Calculated properties

At the SCAN level, gamma-CuI [F-43m] shows a second-order elastic constant C<sub>33</sub> of 56.1 GPa, a second-order elastic constant C<sub>44</sub> of 24.1 GPa and a second-order elastic constant C<sub>66</sub> of 24.1 GPa. Experimentally, CuI (F-43m) has a C44 of 18.2 GPa (sphalerite).

According to PBE, C15 HfZn<sub>2</sub> [Fd-3m, cubic] has a sound velocity, longitudinal of 4.29 km s⁻¹, a transverse sound velocity of 2.40 km s⁻¹ and a θ<sub>D</sub> of 312 K. Experimentally, it has a Debye temperature of 289 K (calorimetric, low-temperature thermal measurement).

At the PBE+D3 level, perovskite RbMnF<sub>3</sub> [Pm-3m, cubic] shows a static relative permittivity of 10. In experiments on it, the static permittivity is 9.02 (300 K, from infrared reflection analysis, infrared reflectivity).

According to PBE, Eu3S4 [I-43d] has a lattice parameter along the a axis of 8.572 angstrom. As measured, it has a = 8.537 Å (Th3P4 type).

According to MACE-MPA-0 (a learned potential that was trained on PBE), at its own relaxed structure and not DFT's, NaH [Fm-3m, cubic] has a formation energy from the elements of -0.2 eV per atom. As measured, it has a formation enthalpy of -56.44 kJ/mol, or -0.2925 eV/atom (298 K).

According to PBE+D3, SrMn<sub>2</sub>As<sub>2</sub> [P-3m1, trigonal] has an atomic volume of 21 Å³/atom.

At the PBE level, tetragonal Mn<sub>2</sub>Sb [P4/nmm, tetragonal] shows an atomic volume of 17 Å³/atom. Measurements on it find a volume of 18.17 Å³/atom (diffraction).

According to HSE06, strontianite (SrCO<sub>3</sub>) [Pnma, orthorhombic] has a calculated smallest direct band-gap energy E<sub>g</sub>,dir of 6.50 eV.

At the evGW0 level, CaI<sub>2</sub> [P-3m1, trigonal] (structure from r2SCAN with the rVV10 vdW correction) shows a calculated smallest direct band-gap energy E<sub>g</sub>,dir of 7.02 eV.

At the HSE06+D3 level, FeB-type ThSi shows a formation energy from the elements of -0.9 eV per atom. Measurements on it find a formation enthalpy of -128 kJ/mol (orthorhombic, 298 K).

According to vdW-DF3-opt2, zircon TbVO<sub>4</sub> has an aggregate shear modulus of 50.7 GPa, a Young's modulus of a randomly oriented polycrystal of 135 GPa, a polycrystalline Poisson's ratio ν of 0.337, a second-order elastic constant C<sub>11</sub> of 255 GPa, a second-order elastic constant C<sub>12</sub> of 49.0 GPa and a second-order elastic constant C<sub>13</sub> of 85.1 GPa. As measured, it has a C11 of 240 GPa and a C12 of 55 GPa.

According to vdW-DF-cx, TmPO<sub>4</sub> [I4<sub>1</sub>/amd, tetragonal] (remark: without LO-TO splitting) has an ω<sub>max</sub>(Γ) of 1044 cm⁻¹. When it is measured, the highest zone-centre phonon is 1061 cm⁻¹ (295 K, micro-Raman).